Compound & Symmetry & Case & expt. & Functional & Remark & Result \\
\hline
YScN2 & Pmmn & neutral O interstitial, 32-atom cell, from the pure elements & - & DFT (PBE) & doubtful: it includes the strain energy of another functional's geometry & ΔE$_f$ 0.30 eV \\
Sn$_2$S$_3$Se & - & neutral Se vacancy in a sheet, vs. pure elements, 36 atoms/cell & - & DFT (PBE) & doubtful: it includes the strain energy of another functional's geometry & ΔE$_f$ 1.26 eV \\
gamma-TiCu(100) slab & - & 7.8 Å thin film & - & DFT (PBE) & - & mean NN distance 2.582 Å; distance between the top and bottom atomic planes of the slab 6.157 Å; shortest interatomic contact 2.532 Å \\
InI & Cmcm & (001) surface, 4.7 Å film & - & DFT (PBEsol) & - & calculated smallest direct gap 1.760 eV \\
SiGe$_3$S$_8$ & C2 & neutral S vacancy (site 2 of 4), 24-atom host supercell & - & HSE06@PBE & - & calculated max. energy gap near E$_F$ 2.463 eV; calculated energy gap between occupied and unoccupied states 2.463 eV \\
CoNi$_2$Si$_6$(001) slab & Immm & 5.7 Å thin film & - & DFT (PBEsol) & - & DOS near E$_F$ (about ±0.2 eV) 0.543 states/eV per atom \\
cubic BAs(110) slab & F$\bar{4}$3m & 8.5 Å thin film & - & PBEsol+D3 & doubtful: it includes the strain energy of another functional's geometry & surface energy σ 2.00 J/m² \\
Sb2AsNF & C2/m & - & - & DFT (PBE) & - & mean N–neighbor distance (3 nearest neighbors) 2.152 Å \\
Sn$_3$SiO$_8$ & P2/m & - & - & rVV10 & - & electron effective mass m* 0.20 m_e \\
PtNiAl3 & P3m1 & (11-20) surface, 6.2 Å film & - & DFT (PBEsol) & - & work function Φ 4.50 eV \\
TiO2 & - & (110) film, about 13 Å thick, with Se for the outermost O & - & WC & - & work function Φ 5.44 eV \\
SiSn & Pmma & - & - & SevenNet-l3i5+D3(BJ) (machine-learned potential) & - & ΔH$_f$ 0.12 eV atom⁻¹ \\
Ge3C & P3m1 & (11-20) surface, 7.3 Å film & - & DFT (PBE) & - & valence band maximum below the vacuum level 4.48 eV \\
SbNbSe$_4$ & P2/m & atomically thin sheet, layer count 3 & - & PBE+D3(BJ) & - & work function Φ 5.28 eV \\
Pt$_4$SSe$_7$ & - & vanadium substituting for Pt (site 1 of 3) in a sheet, 1 in every 8 substituted & - & SevenNet-0 (machine-learned potential) & - & substitutional energy -1.08 eV \\
Li$_4$CdP$_2$(11$\bar{2}$0) slab & R$\bar{3}$m & 4.4 Å thin film & - & DFT (PBE) & - & CBM depth below vacuum 2.45 eV \\
zinc-blende HgSe(110) slab & F$\bar{4}$3m & 15.5 Å thin film & - & DFT (PBE) & - & surface energy σ 0.14 J/m² \\
Ir & - & - & band gap = 0 eV (fcc, a metal, no gap) & PBE+rVV10L & - & calculated bandgap 0.00 eV \\
Co & Fm$\bar{3}$m & - & Co (cubic close-packed (fcc), nanocrystalline, Fm-3m): ordered moment = 1.8 μB (film, 21.6 nm, for Co, 300 K, SQUID magnetometry) & r2SCAN meta-GGA & - & DOS near E$_F$ (about ±0.2 eV) 0.642 states/eV per atom; average band velocity magnitude at E$_F$ 5.476 10⁵ m/s; spin polarisation in the vicinity of the Fermi level -59.83 %; maximum spin magnetic moment on a single atom 1.942 Bohr magnetons \\
AuS & P63mc & (10-10) surface, 9.9 Å film & - & DFT (PBEsol) & - & DOS near E$_F$ (about ±0.2 eV) 0.699 states/eV per atom \\
CrB-type ScSi & - & - & - & DFT (PBE) & - & DOS near E$_F$ (about ±0.2 eV) 0.518 states/eV per atom; average band velocity magnitude at E$_F$ 4.301 10⁵ m/s \\
Ta2SnGeO8 & I-4 & - & - & DFT (PBE) & - & ΔH$_f$ -2.10 eV atom⁻¹ \\
Mg$_3$Cd$_2$O$_5$ & Immm & - & - & DFT (PBEsol) & - & lattice constant a 3.088 Å; b-axis length 4.437 Å; c lattice constant 15.86 Å; density ρ 5.772 g/cm^3; mean NN distance 2.139 Å; shortest interatomic contact 2.090 Å \\
Li$_3$Sb & Pm$\bar{3}$m & - & Li3Sb (Fm-3m): volume = 17.64 Å³/atom (diffraction) & MACE-MPA-0 (machine-learned potential) & - & V/N 18.7 Å^3/atom \\
EuAg3Au2 & Cmmm & - & - & r2SCAN meta-GGA & doubtful: it includes the strain energy of another functional's geometry & mixing enthalpy with respect to P6/mmm EuAu$_5$ and P6/mmm EuAg$_5$ -24.97 meV/atom \\
Sc$_3$InN$_4$(010) slab & C2/m & 6.5 Å thin film & - & DFT (PBE) & - & valence band maximum below the vacuum level 4.18 eV \\
Nb$_2$W$_2$S$_6$TeSe & Pm & - & - & SCAN & doubtful: it includes the strain energy of another functional's geometry & mixing enthalpy with respect to Pmm2 NbWS$_3$Te and Pmm2 NbWS$_3$Se -0.737 meV/atom \\
In$_2$AlAs$_2$Sb(11$\bar{2}$0) slab & P3m1 & 8.6 Å thin film & - & PET-OMAD-S (machine-learned potential) & - & surface energy σ 0.46 J/m² \\
CuCr$_2$Se$_4$ & I4$_1$/amd & Ag substituting for Cu, 1 in every 4 substituted & - & DFT (PBE) & - & DOS near E$_F$ (about ±0.4 eV) 0.344 states/eV per atom; spin polarisation in the vicinity of the Fermi level 62.57 %; net spin magnetisation per cell 20.82 Bohr magnetons; maximum spin magnetic moment on a single atom 2.784 Bohr magnetons \\
PbI$_2$ & - & atomically thin sheet & - & MACE-MPA-0 (machine-learned potential) & - & mean 2D Young's modulus 13.67 N/m \\
Ga$_4$As$_3$Sb & R3m & - & - & DFT (PBE) & - & lattice constant a 4.154 Å; c lattice constant 40.67 Å \\
BaAl$_4$(100) slab & I4/mmm & 11.4 Å thin film & - & SevenNet-0 (machine-learned potential) & - & surface energy σ 0.56 J/m² \\